DFT results

According to PET-OMAD-S (machine-learned potential), rhombohedral lanthanum aluminate (uniaxially strained by -1.6% along [0001]) has a mean lattice thermal conductivity at 300 K of 7.735 W/(m K), a lattice thermal conductivity across the c axis at 300 K of 6.938 W/(m K), a lattice thermal conductivity along the c axis at 300 K of 9.329 W/(m K) and a mean lattice thermal conductivity at 300 K with a single isotope of each element of 7.740 W/(m K). In the lab, unstrained LaAlO3 (R-3c) shows a thermal conductivity of 9 W/(m K) (295 K) and a thermal conductivity of 11.5 W/(m K) (295 K, dc heated bar). At the LDA+SOC level, hexagonal GaHf₂B₆ [P6/mmm] shows a density of states within about 0.2 eV of the Fermi level of 0.186 states/eV per atom. At the PBEsol level, trigonal PbSr₂S₃ [P3̄m1] shows an elastic Debye temperature of 284.0 K. At the r2SCAN level, Nb5Ga [P2/m] shows a volume of 17.5 Å³ per atom. According to r2SCAN, tetragonal Cu₂TaMg [P4/mmm] has a volume of 14.9 Å³ per atom. According to r2SCAN, ScAlN2 [P-4m2] (+1% biaxial strain in the (001) plane) has a strain normal to the (001) plane of -1.275 %. At the r2SCAN level, orthorhombic Al₅Ti₃ [Cmmm] shows a volume of 15.9 Å³ per atom. At the HSE06 level, orthorhombic SnZnCu₂Se₂Te₂ [Fmm2] (remark: doubtful) shows a calculated band gap of 0.40 eV. At the r2SCAN level, cubic CoMnZrGe [F4̄3m] shows a volume of 13.5 Å³ per atom. At the PBEsol level, tetragonal HgLiCsTe₂ [I4̄m2] shows an energy of formation of -0.79 eV per atom. At the HSE06 level, cubic sodium hexafluoroniobate [Fm3̄m] shows a volume of 18.5 Å³ per atom. At the rev-vdW-DF2 level, trigonal beryllium sulfide [P3̄m1] shows a calculated smallest direct gap of 4.694 eV.